DFT results

RuWO5 (Amm2, No. 38) (-0.75% biaxial strain in the (100) plane) was studied in LDA, where its N(EF) equals 0.254 states/eV per atom.

Within PBE, ZrW2Mo (P2/m, No. 10) (at 20 GPa) is found to have a cell parameter a of 2.757 Å, a b-axis lattice constant of 4.479 Å, a length of lattice vector c of 5.211 Å, a calculated density of 14.57 g/cc, a mean NN distance of 2.701 Å and a shortest bond length from Zr to its first coordination sphere of 2.716 Å.

Within HSEsol, ordered GeS0.5Te0.25Se0.25 (Pm, No. 6) is found to have a calculated Eg^dir of 1.204 eV.

In6P5As (Cm, No. 8) was studied in GFN1-xTB (tight binding), where its ΘD (elastic) equals 249.2 K.

Within PBE, ZrGeSi (F222) (remark: doubtful: it includes the strain energy of another functional's geometry) is found to have a heat of formation of -0.53 eV/atom.

Within HSE06@PBE, CdMg5O6 (Cm, No. 8) is found to have a calculated energy gap of 3.51 eV.

dimanganese antimonide (P4/nmm, No. 129) (spins alternating (100) planes) was studied in PBEsol, where its calculated density equals 8.618 g/cc and its mean NN distance equals 2.484 Å. Experiment gives Mn2Sb (tetragonal, P4/nmm) a density of 7 g/cm³ (298 K).

Within PET-MAD-S 1.6 (machine-learned potential), LaIrIn5 (P4/mmm) (+1.6% biaxial strain in the (001) plane, other dimensions held) is found to have an E_strain of 5.408 meV per atom and a mean biaxial stress (tension positive) of 2.185 GPa.

Hf3Zn (Pmm2) was studied in vdW-DF-cx, where its heat of formation equals -0.02 eV/atom.

Within PW91, Pt3Zn2Al (P4/mmm, No. 123) (on the lattice of Ni3Zn2Al) (remark: doubtful: the k-mesh, or the interpolation on it, may be too coarse) is found to have an average DOS within approximately ±0.2 eV of the Fermi level of 0.248 states/eV per atom.

Within PBEsol, a sheet of GeSb2Te4 (on the lattice of SnSb2Te4) is found to have an ionization potential of 4.97 eV.

In4GaAlN6 (Cm, No. 8) was studied in HSE06@PBE, where its calculated energy gap equals 1.24 eV.

Cu2InAlO5 (P63/mmc) was studied in r2SCAN, where its average DOS within approximately ±0.4 eV of the Fermi level equals 0.354 states/eV per atom, its near-EF spin polarization equals -87.40 % and its maximum spin magnetic moment on a single atom equals 0.660 Bohr magnetons.

BaMo6S8 (R-3) (-0.5% biaxial strain in the (0001) plane) was studied in r2SCAN, where its cell volume per atom equals 19.8 A^3/atom. As measured, unstrained BaMo6S8 (R-3) has a volume of 19.54 Å³/atom (177 K, diffraction).

Within MACE-MPA-0 (machine-learned potential), In2GaAlSb4 (R3m) is found to have a heat of formation of -0.13 eV/atom.

Within MS2, ordered Ga0.75Al0.25P (Cm, No. 8) (-1% biaxial strain in the (010) plane) is found to have a calculated energy gap of 1.80 eV.

Within rev-vdW-DF2, InAlSeTe (P3m1) (+1.6% biaxial strain in the (0001) plane, other dimensions held) is found to have a me* of 0.12 m0.

BaCa2V2O7 (Cmcm, No. 63) was studied in r2SCAN, where its magnetic moment per atom equals 0.00 μB per atom.

CdMnSSe (P3m1, No. 156) (spins alternating (0001) planes) was studied in vdW-DF-C09 (remark: doubtful: it includes the strain energy of another functional's geometry), where its E − EFM (FM-initialized reference) equals -17.34 meV per Mn atom.

Within PBEsol, iron monosilicide (P213, No. 198) (on the lattice of RuSi) is found to have an average DOS within approximately ±0.2 eV of the Fermi level of 0.908 states/eV per atom, a near-EF spin polarization of -74.36 % and a maximum spin magnetic moment on a single atom of 1.179 Bohr magnetons.

TiMnRh6 (P63/mmc, No. 194) was studied in PBE, where its heat of formation equals -0.37 eV/atom.

Within rigid-ion Morse (force field), titanium orthosilicate (Cmmm, No. 65) (-2.25% biaxial strain in the (010) plane) is found to have an E_strain of 20.75 meV per atom and a mean biaxial stress (tension positive) of -16.43 GPa.

Within LDA, a 2D slab of Bi2AsSb3Se4Te5 (remark: doubtful) is found to have an EA of 4.66 eV.

Within r2SCAN, ScInGa2Al2N6 (Cm) (+1% biaxial strain in the (100) plane, other dimensions held) is found to have a mean NN distance of 1.956 Å, a shortest bond length from Ga to its first coordination sphere of 1.923 Å and a longest Ga–neighbour distance in the first coordination sphere of 2.035 Å.

A 2D slab of lanthanum diiodide was studied in PBE+D3, where its work function Φ equals 3.83 eV.

Within PBE, TaCd3 (Pm-3m, No. 221) is found to have an average DOS within approximately ±0.2 eV of the Fermi level of 0.393 states/eV per atom, a ⟨vF⟩ of 5.114 10⁵ m/s, a Voigt–Reuss–Hill shear modulus of 47.23 GPa, a Hill Young's modulus EH of 122.5 GPa, an elastic modulus C11 of 143.2 GPa and an elastic modulus C12 of 79.40 GPa.

RhCo5Al6 (P4/mmm) was studied in MACE-MPA-0 (machine-learned potential), where its cell volume per atom equals 11.9 A^3/atom.

copper (Fd-3m, No. 227) was studied in PBEsol, where its cell volume per atom equals 12.0 A^3/atom. As measured, Cu (Fm-3m) has a volume of 11.58 Å³/atom (diffraction).

Within LAK, ordered GaP0.4As0.4Sb0.2 (R3m, No. 160) is found to have a hole eff. mass (directional harmonic avg.) of 0.200 m0.

ordered AlAs0.5Sb0.5 (P-4m2, No. 115) (-2% biaxial strain in the (001) plane) was studied in MACE-MPA-0 (machine-learned potential) (remark: without LO-TO splitting), where its highest optical phonon frequency at Γ equals 320 cm⁻¹.

Within PBE, ordered ZnSn0.5Si0.5O3 (R3, No. 146) (+3.38% shear strain between [0001] and [1-100]) is found to have a mean NN distance of 1.881 Å, a shortest bond length from Zn to its first coordination sphere of 1.986 Å and a longest Zn–neighbour distance in the first coordination sphere of 2.022 Å.

γ′-TiCo3 (at 8 GPa) was studied in r2SCAN (remark: doubtful), where its magnetic moment per atom equals 0.70 μB per atom.